Simulation summary

LDA gives Pb3ZnS2Se2 (I4/mmm, tetragonal) a calculated smallest direct gap of 0.244 eV. PW91 gives AuNiS2 (R-3m, rhombohedral) (same cell size and shape as AuCrS2) a density of states within about 0.4 eV of the Fermi level of 0.618 states/eV per atom. GGA-PBEsol gives Ti7IrSi8 (Pm, monoclinic) a lattice constant a of 4.940 Å, a lattice constant b of 3.689 Å, a lattice constant c of 12.59 Å, a density of 5.444 g/cm³, a mean distance to the nearest neighbour of 2.468 Å and a β of the conventional cell of 90.97 °. rev-vdW-DF2 predicts that CdIn (Pm-3m, cubic) has a density of states at the Fermi level of 0.462 states/eV per atom, a mean Fermi velocity of 13.57 10⁵ m/s and an energy relative to the Cmmm structure of 22.60 meV/atom. GGA-PBEsol predicts that SnGeBi2Te5 (Cm) (+1.2% uniaxial strain along [100]) has a longest distance from Ge to its first shell of neighbours of 3.168 Å and a mean transverse strain of -0.275 %. GLLB-SC predicts that ordered PbS0.5Se0.5 (R-3m, rhombohedral) (uniaxial strain ε = -0.5% along [1-100]) has a calculated smallest direct gap of 1.137 eV. Measurements on unstrained PbS0.5Se0.5 (alloy, Fm-3m) find a band gap of 0.33 eV (300 K). GGA-PBEsol gives Ti2Fe4SnC (P4/mmm, tetragonal) (pressure: 8 GPa) a calculated band gap of 0.00 eV. GGA-PBEsol gives BaSrNBr (R3m, rhombohedral) (uniaxial strain ε = +1.2% along [0001]) a mean transverse strain of -0.307 %. vdW-DF gives MgTaO3 (Pm-3m, cubic) a bulk modulus of 184 GPa. PET-OMat-S (machine-learned potential) gives a sheet of GeSe (+1.5% biaxial strain in its plane) a lowest optical phonon at the zone centre (negative if imaginary) of 69.04 cm⁻¹. HSE06@PBE gives a sheet of ordered PbTe0.5Se0.5 a calculated band gap of 1.40 eV. HSE06@PBE gives spinel Sn3N4 (Fd-3m) (remark: doubtful: the result may owe much to the strain of another method's geometry) a calculated smallest direct gap of 1.921 eV. In experiments on it, the band gap is 1.6 eV (powder, soft X-ray absorption and emission spectroscopy).